Simulation summary

As measured, unstrained GeO2 (P42/mnm) has a static permittivity of 14.5 (single crystal, in the basal plane, infrared reflectance). At the DFT-r2SCAN level, rutile GeO2 (P42/mnm) (-1.5% biaxial strain in the (110) plane) shows a static dielectric constant ε_0 of 12.3.
At the DFT-r2SCAN level, SnSrNa2Br6 (R3, #146) (on the lattice of Na2CaSnBr6) (remark: without LO-TO splitting) shows a highest-frequency Γ mode without LO–TO splitting of 174 cm^-1.
At the DFT-PBEsol level, AgPd (Pmma, #51) shows a D(E) averaged from about 0.4 eV below to about 0.4 eV above E_F of 0.644 states/eV per atom, a direction-averaged ω_p of 5.919 eV and a direction-averaged ρλ of 10.37 10⁻¹⁶ Ω m².
According to MACE-MPA-0 (machine-learned potential), PtSrGe2 (R-3m, #166) has a C44 of 32.33 GPa, a Poisson's ratio from the Hill-averaged bulk and shear moduli of 0.343, a polycrystalline longitudinal sound velocity of 3.531 km s⁻¹, a S-wave velocity of the polycrystalline material of 1.726 km s⁻¹ and a Debye temperature from elastic constants of 205.1 K.
According to HLE17, Ga2ZnSiO6 (P-3m1, #164) has a calculated lowest direct bandgap of 1.761 eV.
As measured, unstrained InSb (F-43m) has a highest zone-centre phonon of 184.8 cm⁻¹. According to DFT-PBEsol, InSb (Cmcm, #63) (+1.2% biaxial strain in the (010) plane) (remark: doubtful: it relaxed to a cell whose proportions differ from the given one's by over 8%; without LO-TO splitting) has a highest-frequency Γ mode without LO–TO splitting of 135 cm^-1.
At the DFT-PBEsol level, ZnAg3La (Cm, #8) shows an average distance from the Zn site to its 5 nearest neighbors of 2.704 angstrom.
At the rVV10 level, ScGeSbTe4 (R3m) (-1.5% biaxial strain in the (0001) plane) (remark: without LO-TO splitting) shows a highest-frequency Γ mode without LO–TO splitting of 232 cm^-1.
According to DFT-PBEsol, Lu2Si2S7 (C2/m, #12) has a ΔH_f of -1.15 eV per atom.
At the DFT-PBEsol level, Mg3Be3S5Te (P3m1, #156) shows a ΔH_f of -1.04 eV per atom.
At the PET-OMAD-S (machine-learned potential) level, Ca4PTe2Cl (I4/mmm, #139) shows a V/N of 28.3 Å3/atom.
According to DFT-HSE06, Ga2CuAgO4 (P-6m2, #187) (at 3 GPa) has a V/N of 11.3 Å3/atom.
At the DFT-PBEsol level, Ni3PtSr2 (R-3m, #166) shows a B_0 of 101 GPa.
At the DFT-HSE06 level, LaCuSb (I41md) (remark: doubtful: it includes the strain energy of another functional's geometry) shows a ΔH_f of -0.96 eV per atom.
According to DFT (LDA), InTiHf3 (Imm2, #44) (remark: doubtful: it includes the strain energy of another functional's geometry) has a mixing enthalpy with respect to Immm Ti4In and Immm Hf4In of 4.668 meV atom⁻¹.
At the DFT-HSE06 level, K2InBiBr6 (R3) shows a ΔH_f of -1.29 eV per atom.
According to DSH, ZrMgBaSe4 (P4/nbm, #125) has a calculated lowest direct bandgap of 4.083 eV.
At the DFT-HSE06 level, Ti2N (P-31m, #162) shows a calculated bandgap energy of 0.00 eV.
At the DFT-r2SCAN level, ZnCd3SSeTe2 (Cm) shows an electron effective mass m* of 0.11 m₀.
According to HISS, Ti3WCN (Amm2, #38) has a calculated bandgap energy of 0.00 eV.
At the HSE06@PBE level, elpasolite InAgCs2Cl6 shows a calculated lowest direct bandgap of 2.241 eV.
According to DFT (LDA), AlNiAgMg (F-43m, #216) has a ΔH_f of -0.29 eV per atom.
According to HSE03, ScO2 (P-1) (+1% uniaxial strain along [001]) has a calculated bandgap energy of 0.00 eV.
According to DFT (LDA), Ti3S4Se2 (P3m1, #156) has a D(E) averaged from about 0.2 eV below to about 0.2 eV above E_F of 0.242 states/eV per atom.
In the lab, Ga2O3 (C2/m) at ambient pressure shows a static permittivity of 10 (approximate). At the DFT-PBEsol level, Ga2O3 (Ia-3, #206) (at 4.5 GPa) shows a static dielectric constant ε_0 of 12.3.
At the PET-OMat-S (machine-learned potential) level, ZnIrCa2C (P4/mmm, #123) shows a C44 of 25.90 GPa, a Poisson's ratio from the Hill-averaged bulk and shear moduli of 0.264, a polycrystalline longitudinal sound velocity of 4.701 km s⁻¹, a S-wave velocity of the polycrystalline material of 2.663 km s⁻¹ and a Debye temperature from elastic constants of 323.7 K.
According to DFT-PBEsol, Cu2Sr (P6/mmm, #191) (on the lattice of SrZn2) has an average nearest-neighbor distance ⟨d_NN⟩ of 2.826 angstrom and an average distance from the Cu site to its 3 nearest neighbors of 2.580 angstrom.
According to DFT-PBEsol, CsKZrF6 (P312) (-3% biaxial strain in the (10-10) plane) has a V/N of 22.2 Å3/atom.
At the mBEEF level, TiTa3Si2 (Fmm2) shows a D(E) averaged from about 0.4 eV below to about 0.4 eV above E_F of 0.582 states/eV per atom.
According to DFT-r2SCAN, LiCa4P3N6 (Im-3m) (on the lattice of LiCa4B3N6) (remark: without LO-TO splitting) has a highest-frequency Γ mode without LO–TO splitting of 1265 cm^-1.
According to DFT-PBEsol, Ga3Rh6Zr2Hf (Immm, #71) has a V/N of 15.2 Å3/atom.
According to DFT-PBEsol, AlSc2YN4 (Pm, #6) has a V/N of 13.4 Å3/atom.